DFT results

Calculations on MgZnSi2O6 [R3] with HSE06@PBE yield a calculated electronic band gap of 6.29 eV. With PBE+D3(BJ), we obtain for wurtzite ZnSe [P63mc] a calculated electronic band gap of 1.20 eV. Experiment gives ZnSe (P63mc) a band gap of 2.8 eV (wurtzite, 0 K, direct). With HSEsol, we obtain for ZnSnSb2 [I-42d, no. 122] a calculated electronic band gap of 0.51 eV. As measured, it has a band gap of 0.4 eV (chalcopyrite). Calculations on delafossite CuInO2 (11-20) (6.7 Å slab) with PBE yield a calculated electronic band gap of 0.29 eV. Calculations on LiMnVO4 [Cmcm] with r2SCAN (remark: not the ground state) yield a calculated electronic band gap of 1.33 eV. Calculations on a (111) slab of diamond (C) (16.5 Å thick hydrogen-passivated film) with PBE0@PBE yield a calculated electronic band gap of 3.89 eV. In experiments on bulk C (diamond, Fd-3m), the band gap is 5.45 eV (298 K). Calculations on ordered InP0.5As0.5 (11-20) [R-3m, no. 166] (3.9 Å slab) with PBEsol yield a calculated electronic band gap of 0.00 eV. With LDA, we obtain for a two-dimensional crystal of PbSnS2 [P21/m, no. 11] (layer count 2) a calculated electronic band gap of 1.06 eV. As measured, bulk PbSnS2 (Pnma) has an optical gap of 1.05 eV. Calculations on a sheet of MoTeSe with HSE06@PBE yield a calculated electronic band gap of 1.69 eV. Calculations on ordered Si0.5Ge0.5C [P-4m2, no. 115] with PBEsol yield a calculated electronic band gap of 1.38 eV. Calculations on ordered Na0.5Li0.5H2N [Fdd2, no. 43] with HSEsol yield a calculated electronic band gap of 3.59 eV. With HSE06@PBE, we obtain for the (0001) surface of GaAlO3 [R-3] (17.7 Å film) a calculated electronic band gap of 5.60 eV. Experimentally, GaAlO3 (alloy, R-3c) has a band gap of 6.45 eV (film, XPS energy-loss onset). With PBEsol, we obtain for a two-dimensional crystal of rhombohedral WS2 (thickness 1 layer) a calculated electronic band gap of 1.97 eV. Experimentally, WS2 (R3m) has an optical gap of 1.95 eV (film, 1 layer, 295 K, micro-photoluminescence peak). Calculations on SnS (010) [Pnma, no. 62] (10.0 Å slab) with PBE0@PBE yield a calculated electronic band gap of 1.81 eV. In the lab, bulk SnS (orthorhombic, Pnma) shows a band gap of 1.08 eV (single crystal, 300 K, indirect, optical absorption). With HSE06@PBE, we obtain for scheelite-type BaWO4 (001) [I41/a, no. 88] (9.7 Å slab) a calculated electronic band gap of 6.26 eV. Calculations on InGaAlAs3 [P3m1] with PBE (remark: doubtful: the gap is so narrow that the bands may be crossed or inverted) yield a calculated electronic band gap of 0.03 eV. With PBEsol, we obtain for NiCu [P-6m2, no. 187] a calculated electronic band gap of 0.00 eV. Calculations on CsZnBAsPO8 [P1, no. 1] with PBE yield a calculated electronic band gap of 4.22 eV. Calculations on Tl3AsSe2S [Cm, no. 8] with PBEsol yield a calculated electronic band gap of 0.32 eV. With PBE, we obtain for IrMoO5 (010) [Amm2, no. 38] (9.8 Å slab) a calculated electronic band gap of 0.00 eV. With revPBE, we obtain for ordered Sn0.5Ge0.5Te (010) [Cm, no. 8] (8.5 Å slab) a calculated electronic band gap of 0.49 eV. With HSE06, we obtain for the (010) surface of TiO2 [Pnma] (9.2 Å film) a calculated electronic band gap of 4.65 eV. Experiment gives bulk TiO2 (phase not stated) a band gap of 3.2 eV (pure). With revPBE, we obtain for a (111) film of In (about 9 Å thick, with Sn for the outermost In) a calculated electronic band gap of 0.00 eV. Calculations on theta-Al2O3 with revPBE+D3(BJ) yield a calculated electronic band gap of 4.67 eV. Experimentally, it has a band gap of 7.4 eV (θ). With WC, we obtain for the (001) surface of NaTl [Fd-3m] (11.2 Å film) a calculated electronic band gap of 0.00 eV. Calculations on PtPd2Bi3 (11-20) [R-3c, no. 167] (3.7 Å slab) with PBE yield a calculated electronic band gap of 0.00 eV. Calculations on a two-dimensional crystal of Sn3H (F-terminated in place of the outermost H) with HSE06 yield a calculated electronic band gap of 0.00 eV. With LDA, we obtain for TaNbCN (010) [Cm, no. 8] (4.5 Å slab) a calculated electronic band gap of 0.00 eV. Calculations on SnGe2SeTe2 (010) [Cm, no. 8] (4.2 Å slab) with HSE06@PBE yield a calculated electronic band gap of 1.18 eV. With HSE06, we obtain for a two-dimensional crystal of ordered AlSe0.5S0.5 [P63mc, no. 186] (layer count 3) a calculated electronic band gap of 2.25 eV. With rev-vdW-DF2, we obtain for a two-dimensional crystal of BP [P63/mmc, no. 194] (layer count 3) a calculated electronic band gap of 0.19 eV. In the lab, bulk BP (F-43m) shows a band gap of 2.0 eV (298 K). With WC, we obtain for ordered In0.2Ga0.8As (100) [Imm2, no. 44] (8.3 Å slab) a calculated electronic band gap of 1.13 eV. Experimentally, In0.2Ga0.8As (alloy, F-43m) has a band gap of 1.13 eV (film, 300 K, direct; epitaxial single crystal on (100) GaAs, n = 1e17-1e18 cm-3, electroreflectance).